Simulation summary

BaTa2Se2S4 in Cm, at 2 GPa by DFT-r2SCAN -> V/N 26.8 Å3/atom
Hf2FePtSb2 in I-42d, -1.2% biaxial strain in the (001) plane by MACE-MPA-0 (machine-learned potential) -> V/N 19.8 Å3/atom
MgV2O2F8 in C2/m by HSE06+D3 -> V/N 14.3 Å3/atom
Ba2TiSnO6 in Fm-3m, -1.5% biaxial strain in the (001) plane by SevenNet-l3i5 (machine-learned potential) -> V/N 13.6 Å3/atom
ludlockite PbFe4As10O22, -1% biaxial strain in the (001) plane by r2SCAN+rVV10 (remark: not the ground state) -> V/N 14.5 Å3/atom; vs lab value: unstrained PbFe4As10O22 (P-1): volume 15.02 Å³/atom (diffraction)
WCo in Pmma by r2SCAN+rVV10 -> V/N 12.7 Å3/atom
Ga2B2N3As in R3m by rev-vdW-DF2 -> V/N 10.8 Å3/atom
MoSi2-type Cr2Al, at 4 GPa by DFT-r2SCAN -> V/N 12.1 Å3/atom
CrAl3 in I4/mmm by DFT-r2SCAN (remark: not the ground state) -> V/N 14.7 Å3/atom
ZrMoSnS6 in P3m1 by rev-vdW-DF2 -> V/N 20.8 Å3/atom
LaMn2GeSi in I4mm, +1.5% biaxial strain in the (001) plane by DFT-PBEsol -> V/N 17.2 Å3/atom
HfZrPdS6 in P1, +2% biaxial strain in the (010) plane by rev-vdW-DF2 (remark: doubtful: it relaxed to a cell whose proportions differ from the given one's by over 8%) -> V/N 19.7 Å3/atom
HgBe7S6Se2 in P3m1 by DFT-r2SCAN -> V/N 16.4 Å3/atom
PtAl in R-3m by OFR2 -> V/N 14.7 Å3/atom
RbKInSb in P-6m2 by DFT-r2SCAN (remark: doubtful) -> V/N 39.3 Å3/atom
In3Ga3N3PAs2 in P1, at 3 GPa by DFT-r2SCAN -> V/N 18.0 Å3/atom
Cu3Se2 in R32, at 16 GPa by DFT-HSE06 -> V/N 14.7 Å3/atom; vs lab value: Cu3Se2 (P-421m) at ambient pressure: volume 17.54 Å³/atom (diffraction)
C5H4N2O3S2 in P-1 by r2SCAN+D3(BJ) -> V/N 10.8 Å3/atom; vs lab value: volume 11.38 Å³/atom (293 K, diffraction)
Cd2LaRh in Cmcm, +3% uniaxial strain along [010] by DFT-PBEsol (remark: doubtful: it relaxed to a cell whose proportions differ from the given one's by over 8%) -> V/N 22.1 Å3/atom
mu-Nb6Fe7 in R-3m by DFT-HSE06 -> V/N 15.0 Å3/atom
Ta2WB6 in R-3m by PET-OMat-S (machine-learned potential) -> V/N 9.1 Å3/atom
AuAgC4P4 in P2/c by DFT-PBEsol -> V/N 22.9 Å3/atom
Ni3Ga in I4/mmm by PET-OMat-S (machine-learned potential) -> V/N 11.4 Å3/atom
SbSO in I4/mmm by TM -> V/N 17.0 Å3/atom
Ag12CuAu in Cmmm, -0.5% uniaxial strain along [100] by DFT-r2SCAN -> V/N 16.9 Å3/atom
Ti6SiGe5 in C2 by DFT-r2SCAN -> V/N 15.8 Å3/atom
L12 NbRu3 in Pm-3m by DFT-r2SCAN -> V/N 14.5 Å3/atom
Sr2CuF6 in Cmce, +1% uniaxial strain along [100] by DFT-PBEsol -> V/N 14.9 Å3/atom; vs lab value: unstrained Sr2CuF6 (Cmce): volume 14.88 Å³/atom (diffraction)
Ca4Ag3Ge in R-3m, at 1.5 GPa by DFT-r2SCAN -> V/N 23.8 Å3/atom
Ge5Si8C in R3m, -2% biaxial strain in the (0001) plane by DFT-r2SCAN -> V/N 19.0 Å3/atom
NbMoInC in P-3m1 by PET-OMAD-S (machine-learned potential) -> V/N 14.9 Å3/atom
Mn2C in Pnnm by DFT-PBEsol -> V/N 9.3 Å3/atom